YCdGa in P-6m2 / DFT-r2SCAN / volume 22 Å³/atom
NaCuZrS$_3$ in Cmcm / DFT-HSE06 / theoretical band gap 1.4 eV; vs experimental value: band gap 1.4 eV (powder, diffuse reflectance)
Zn$_3$AsCl$_3$ in P-3m1 / DFT-HSE06 / theoretical least direct gap 3.01 eV
Ba$_2$HgP$_2$ in Ibam / DFT-r2SCAN / net moment 0.0 μB/atom
Nb$_3$Co$_3$Sb$_4$ in I-43d / r2SCAN+rVV10 / volume 17 Å³/atom
CaLaNiH$_5$ in I4mm / DFT-r2SCAN / energy of formation -0.6 eV/atom
NaReP$_2$ in P6$_3$/mmc / r2SCAN+rVV10 with independent particles and G0W0's gap, at long wavelengths / long-wave birefringence by independent particles 0.829 / long-wave refractive index by independent particles 3.63
MgPd$_6$BBi in P4$_2$/mmc / DFT-r2SCAN / theoretical band gap 0.0 eV
SrGaSn in P6$_3$mc / DFT-PBE / volume 29 Å³/atom; vs experimental value: SrGaSn (P63/mmc): volume 27.91 Å³/atom (diffraction)
BiCdI$_2$ in R-3m / rev-vdW-DF2 / net moment 0.0 μB/atom
ordered W$_{0.5}$Mo$_{0.5}$O$_3$ in Pm / r2SCAN+D4 / volume 12 Å³/atom
ordered Ge$_{0.5}$Si$_{0.5}$S$_2$ in I-4 / r2SCAN+D4 / energy of formation -0.6 eV/atom
KBi$_3$O$_4$I$_2$ in Cm / HSE06 with spin-orbit coupling / share of the conduction edge's spins on one axis in HSE06 57 % / spin splitting at the conduction edge in HSE06 384 meV / band gap with spin-orbit coupling in HSE06 2.11 eV / share of the valence edge's spins on one axis in HSE06 98 % / spin splitting at the valence edge in HSE06 8 meV / Rashba coefficient of the conduction edge in HSE06 1.84 eV Å
Na$_3$AgBr$_4$ in Pm-3m / optB86b-vdW / energy of formation -1.3 eV/atom
SrLaNi4P4 in P4/mmm / DFT-PBEsol / mean linear thermal expansion at 300 K in the full quasi-harmonic approximation by PBEsol 27.0 10⁻⁶/K / share of the other modes' expansion at 300 K that stiffening modes cancel, by PBEsol 0.0 % / product of the bulk modulus at 0 K and the squared mean linear expansion at 300 K by PBEsol 37.2 J/(m³ K²)
Ca$_3$Sb$_5$AsO$_{18}$ in P321 / r2SCAN, averaged at 300 K / mean hole mass 13.07 mₑ